Zn$_{2}$HgCd$_{3}$S$_{6}$ [Cm], [100] axis strained by +2.4%, remaining dimensions unchanged by DFT-PBE => m$_{e}$* 0.11 m_0
Ge2V2Te5 [P-3m1] by DFT (LDA) => electronic DOS in a window of about ±0.2 eV centered on the Fermi energy 0.890 states/eV per atom, spin polarization ratio near the Fermi energy 95.76 %, maximum atom-resolved spin moment 2.000 Bohr magnetons
calcite-type ScBO3 [R-3c], +1.2% shear strain between [0001] and [1-100] by vdW-DF-cx (remark: doubtful) => hole eff. mass (directional harmonic avg.) 1.408 m_0
MoWS$_{4}$, free-standing 2D crystal by DFT-PBE => conduction band minimum below the vacuum level 4.10 eV
MoW$_{4}$N$_{5}$ [P$\bar{6}$m2], ε$_{biax}$ = +1.6% in the (0001) plane by DFT-PBE => calculated bandgap 0.00 eV
VTiO$_{4}$ [P2$_{1}$/c], ε$_{biax}$ = -1.5% in the (001) plane by DFT (r2SCAN) => electronic DOS in a window of about ±0.4 eV centered on the Fermi energy 0.211 states/eV per atom, spin polarization ratio near the Fermi energy 99.82 %, maximum atom-resolved spin moment 0.996 Bohr magnetons, elastic strain energy 6.530 meV per atom, average in-plane normal stress (+ tensile, − compressive) -6.628 GPa
zircon-type yttrium orthophosphate by DFT (r2SCAN) (remark: doubtful: it includes the strain energy of another functional's geometry) => heat of formation -3.36 eV atom⁻¹
TaVC$_{2}$ [P$\bar{6}$], P = 10 GPa by WC (remark: doubtful: the average over energy may be far from the value at the Fermi level itself, and can even change the other way) => electronic DOS in a window of about ±0.4 eV centered on the Fermi energy 0.453 states/eV per atom
AlTa [C2/m] by DFT-PBE => electronic DOS in a window of about ±0.2 eV centered on the Fermi energy 0.562 states/eV per atom
tetragonal CsO2 [I4/mmm], -3.6% biaxial strain in the (001) plane by DFT (r2SCAN) (remark: without LO-TO splitting) => highest phonon wavenumber at q = 0 (without LO–TO splitting) 1190 cm^-1 [expt.: unstrained CsO2 (I4/mmm): highest zone-centre phonon 1134 cm⁻¹ (powder, 295 K, Raman)]
zincblende magnesium sulphide, [111] axis strained by +1.5%, remaining dimensions unchanged by PBE+D3(BJ) (remark: doubtful: the differences between the cells may be largely numerical noise or rounding) => lowest zone-centre optic mode frequency (negative when imaginary) 337.4 cm^-1
hexagonal InGaO$_{3}$ [P6$_{3}$/mmc] by hybrid DFT (HSE06) => calculated bandgap 3.22 eV [expt.: InGaO3 (β-Ga2O3 type, C2/m): band gap 3.3 eV (approximate)]